When double perovskite La2MgIrO6 is calculated with r²SCAN, the highest magnetic moment on any atom is 0.45 μB, the magnetisation μ_0M is 0.00 T and the lowest energy among non-FM spin configurations, referenced to FM is -4 meV per magnetic atom. Experimentally, La2MgIrO6 (P21/c) has an ordered moment of 0.6 μB (for Ir, new refinement of earlier neutron powder data). We ran r²SCAN on TiCuSi (P-62m) and found that its highest magnetic moment on any atom is 0.60 μB, its magnetisation μ_0M is 0.00 T, its magnitude of the spin polarization at the Fermi level is 0.00 % and its lowest energy among non-FM spin configurations, referenced to FM is -33 meV per magnetic atom. We ran r²SCAN on orthorhombic GdScO3 and found that its highest magnetic moment on any atom is 6.85 μB, its magnetisation μ_0M is 0.00 T and its lowest energy among non-FM spin configurations, referenced to FM is -2 meV per magnetic atom. We ran r2SCAN+rVV10 on Sc5Bi3 (No. 193) (remark: the magnetic order is undecided) and found that its highest magnetic moment on any atom is 0.40 μB, its magnetisation μ_0M is 0.09 T, its magnitude of the spin polarization at the Fermi level is 1 % and its lowest energy among non-FM spin configurations, referenced to FM is 3 meV per magnetic atom. We ran r²SCAN on Mn2GaCr3S8 (No. 166) and found that its highest magnetic moment on any atom is 4.12 μB, its magnetisation μ_0M is 0.00 T and its lowest energy among non-FM spin configurations, referenced to FM is -13 meV per magnetic atom. We ran r²SCAN on Ni3Cu2Be4Bi (No. 129) and found that its highest magnetic moment on any atom is 0.10 μB, its magnetisation μ_0M is 0.02 T and its magnitude of the spin polarization at the Fermi level is 5 %. We ran r2SCANh on Ba7CrNb16O48 (No. 6) (remark: the magnetic order is undecided) and found that its highest magnetic moment on any atom is 3.02 μB and its magnetisation μ_0M is 0.05 T. We ran r²SCAN on YIrO4 (No. 14) and found that its highest magnetic moment on any atom is 0.71 μB, its magnetisation μ_0M is 0.00 T and its lowest energy among non-FM spin configurations, referenced to FM is -41 meV per magnetic atom. When Pd7Au (No. 225) is calculated with r²SCAN, the highest magnetic moment on any atom is 0.37 μB, the magnetisation μ_0M is 0.21 T, the magnitude of the spin polarization at the Fermi level is 50 % and the lowest energy among non-FM spin configurations, referenced to FM is 7 meV per magnetic atom. When MnCu3As2 (Pmma) is calculated with r²SCAN, the highest magnetic moment on any atom is 3.95 μB, the magnetisation μ_0M is 0.00 T, the magnitude of the spin polarization at the Fermi level is 0.00 % and the lowest energy among non-FM spin configurations, referenced to FM is -67.8 meV per magnetic atom. When FeTaO4 (No. 51) is calculated with r2SCAN+U, the highest magnetic moment on any atom is 3.86 μB, the magnetisation μ_0M is 0.00 T and the lowest energy among non-FM spin configurations, referenced to FM is -145.2 meV per magnetic atom. Experiment gives FeTaO4 (P42/mnm) an ordered moment of 2.96 μB (for Fe, 77 K). We ran HSE on MgTiO2 (No. 166) and found that its highest magnetic moment on any atom is 1.14 μB and its magnetisation μ_0M is 0.00 T. We ran r²SCAN on Sr9Ir5O24 (R-3c) and found that its highest magnetic moment on any atom is 1.05 μB, its magnetisation μ_0M is 0.00 T and its lowest energy among non-FM spin configurations, referenced to FM is -88 meV per magnetic atom. When Ag8ZnGa7O16 (No. 166) is calculated with r²SCAN (remark: the magnetic order is undecided), the highest magnetic moment on any atom is 0.07 μB, the magnetisation μ_0M is 0.03 T, the magnitude of the spin polarization at the Fermi level is 43 % and the lowest energy among non-FM spin configurations, referenced to FM is 3 meV per magnetic atom. We ran r2SCAN+D4 on Au2TiTe6 (No. 164) (remark: the magnetic order is undecided) and found that its highest magnetic moment on any atom is 0.13 μB, its magnetisation μ_0M is 0.01 T, its magnitude of the spin polarization at the Fermi level is 21 % and its lowest energy among non-FM spin configurations, referenced to FM is 0.0 meV per magnetic atom. When NdCo2Al (No. 51) is calculated with r²SCAN (remark: 4f moments left out; the magnetic order is undecided), the highest magnetic moment on any atom is 1.97 μB, the magnetisation μ_0M is 0.58 T, the magnitude of the spin polarization at the Fermi level is 12 % and the lowest energy among non-FM spin configurations, referenced to FM is 2.4 meV per magnetic atom. When BaIr3O6 (Cmcm) is calculated with r²SCAN (remark: the magnetic order is undecided), the highest magnetic moment on any atom is 0.16 μB, the magnetisation μ_0M is 0.08 T, the magnitude of the spin polarization at the Fermi level is 64 % and the lowest energy among non-FM spin configurations, referenced to FM is 0.0 meV per magnetic atom. We ran r2SCAN+U on NiInAlBr6 (No. 2) (remark: the magnetic order is undecided) and found that its highest magnetic moment on any atom is 1.63 μB, its magnetisation μ_0M is 0.08 T and its lowest energy among non-FM spin configurations, referenced to FM is 0.0 meV per magnetic atom. We ran r2SCAN+U on Mg3NiO4 (Cmcm) and found that its highest magnetic moment on any atom is 1.66 μB, its magnetisation μ_0M is 0.00 T and its lowest energy among non-FM spin configurations, referenced to FM is -50 meV per magnetic atom. When Mg3MnO4 (Cmmm) is calculated with r2SCAN+U, the highest magnetic moment on any atom is 4.22 μB, the magnetisation μ_0M is 0.00 T and the lowest energy among non-FM spin configurations, referenced to FM is -27 meV per magnetic atom. When Co3Ni12Bi (No. 123) is calculated with r²SCAN, the highest magnetic moment on any atom is 2.10 μB, the magnetisation μ_0M is 0.88 T, the magnitude of the spin polarization at the Fermi level is 73 % and the lowest energy among non-FM spin configurations, referenced to FM is 18 meV per magnetic atom. When Sr2GaRuO6 (No. 87) is calculated with r²SCAN, the highest magnetic moment on any atom is 1.53 μB, the magnetisation μ_0M is 0.00 T and the lowest energy among non-FM spin configurations, referenced to FM is -51 meV per magnetic atom. When K2NaSrCaY3Mn4O16 (No. 1) is calculated with r²SCAN (remark: the magnetic order is undecided), the highest magnetic moment on any atom is 2.39 μB, the magnetisation μ_0M is 0.41 T and the lowest energy among non-FM spin configurations, referenced to FM is 0.0 meV per magnetic atom. We ran r2SCANh on CeY2Nb3O12 (C2/c) (remark: the magnetic order is undecided) and found that its highest magnetic moment on any atom is 0.94 μB, its magnetisation μ_0M is 0.05 T and its lowest energy among non-FM spin configurations, referenced to FM is 0.0 meV per magnetic atom. We ran r²SCAN on MnFeRh2 (No. 225) and found that its highest magnetic moment on any atom is 3.88 μB, its magnetisation μ_0M is 1.92 T, its magnitude of the spin polarization at the Fermi level is 63 % and its lowest energy among non-FM spin configurations, referenced to FM is 45.3 meV per magnetic atom. We ran r²SCAN on Sc2C (P-3m1) and found that its highest magnetic moment on any atom is 0.10 μB, its magnetisation μ_0M is 0.00 T, its magnitude of the spin polarization at the Fermi level is 0.00 % and its lowest energy among non-FM spin configurations, referenced to FM is -26 meV per magnetic atom. We ran r²SCAN on Rb3W2O8 (C2/c) (remark: the magnetic order is undecided) and found that its highest magnetic moment on any atom is 0.43 μB, its magnetisation μ_0M is 0.04 T and its lowest energy among non-FM spin configurations, referenced to FM is 0.0 meV per magnetic atom. We ran r2SCAN+U on Mn3Si2O(PO4)6 (R-3c) and found that its highest magnetic moment on any atom is 2.55 μB, its magnetisation μ_0M is 0.00 T and its lowest energy among non-FM spin configurations, referenced to FM is -7 meV per magnetic atom. When NaAg3O4 (Pm-3n) is calculated with HSE, the highest magnetic moment on any atom is 0.08 μB and the magnetisation μ_0M is 0.06 T. When Ba32Ga12O (No. 1) is calculated with r2SCAN+rVV10, the highest magnetic moment on any atom is 0.29 μB, the magnetisation μ_0M is 0.01 T, the magnitude of the spin polarization at the Fermi level is 67 % and the lowest energy among non-FM spin configurations, referenced to FM is 9 meV per magnetic atom. When Ba4Ni3Cr(P2O7)4 (No. 1) is calculated with r2SCAN+U (remark: the magnetic order is undecided), the highest magnetic moment on any atom is 3.12 μB, the magnetisation μ_0M is 0.12 T and the lowest energy among non-FM spin configurations, referenced to FM is -3 meV per magnetic atom. When UReB4 (Cmmm) is calculated with r²SCAN, the highest magnetic moment on any atom is 1.32 μB, the magnetisation μ_0M is 0.00 T, the magnitude of the spin polarization at the Fermi level is 0.00 % and the lowest energy among non-FM spin configurations, referenced to FM is -18 meV per magnetic atom.